{"formula": "Sr₂LaIn", "sg": "Fm3̄m, No. 225", "xc": "GGA-PBE", "mean atomic volume [Å3/atom]": 38}
{"formula": "ZnInAl₃", "sg": "P1̄, No. 2", "xc": "MACE-MPA-0 (machine-learned potential)", "mean atomic volume [Å3/atom]": 19}
{"formula": "Mg₃Zn₂O₅", "sg": "I4/mmm, No. 139", "xc": "MACE-MPA-0+D3(BJ) (machine-learned potential)", "mean atomic volume [Å3/atom]": 10}
{"formula": "Pb2SnHfO6", "sg": "P4mm", "xc": "GGA-PBEsol", "mean atomic volume [Å3/atom]": 14}
{"formula": "copper(I) oxide (Cu₂O)", "sg": "Pn3̄m, No. 224", "xc": "r²SCAN", "mean atomic volume [Å3/atom]": 13, "measured": "volume 12.96 Å³/atom (diffraction)"}
{"formula": "MnNi₂Cl₆", "sg": "C2/m, No. 12", "xc": "rev-vdW-DF2", "mean atomic volume [Å3/atom]": 20}
{"formula": "AgCuAs₂S₂", "sg": "Pmn2₁, No. 31", "xc": "SevenNet-l3i5 (machine-learned potential)", "mean atomic volume [Å3/atom]": 22}
{"formula": "Hf₃S₅Te", "sg": "Cm, No. 8", "xc": "PBE+D3(BJ)", "mean atomic volume [Å3/atom]": 23}
{"formula": "Mg₃BeO₄", "sg": "Cm, No. 8", "xc": "GGA-PBE", "mean atomic volume [Å3/atom]": 11}
{"formula": "Fe6Co5Ni", "sg": "Cmmm", "xc": "PET-OMat-S (machine-learned potential)", "mean atomic volume [Å3/atom]": 11}
{"formula": "HfTiSn₂O₈", "sg": "Imm2, No. 44", "xc": "GGA-PBE", "mean atomic volume [Å3/atom]": 12}
{"formula": "copper diphosphide (CuP₂)", "sg": "P2₁/c, No. 14", "xc": "PET-OMAD-S+D3(BJ) (machine-learned potential)", "mean atomic volume [Å3/atom]": 15, "measured": "volume 16.14 Å³/atom (diffraction)"}
{"formula": "Ca₃Ag₃Sb₂As", "sg": "P6̄2m, No. 189", "xc": "PET-OMAD-S+D3(BJ) (machine-learned potential)", "mean atomic volume [Å3/atom]": 22}
{"formula": "Cd3HgZn4Se8", "sg": "R3m", "xc": "MACE-MPA-0 (machine-learned potential)", "mean atomic volume [Å3/atom]": 27}
{"formula": "TiSn₂Se₆", "sg": "R3̄, No. 148", "xc": "PBE+D3(BJ)", "mean atomic volume [Å3/atom]": 24}
{"formula": "YScInN₃", "sg": "P3m1, No. 156", "xc": "MACE-MPA-0+D3(BJ) (machine-learned potential)", "mean atomic volume [Å3/atom]": 13}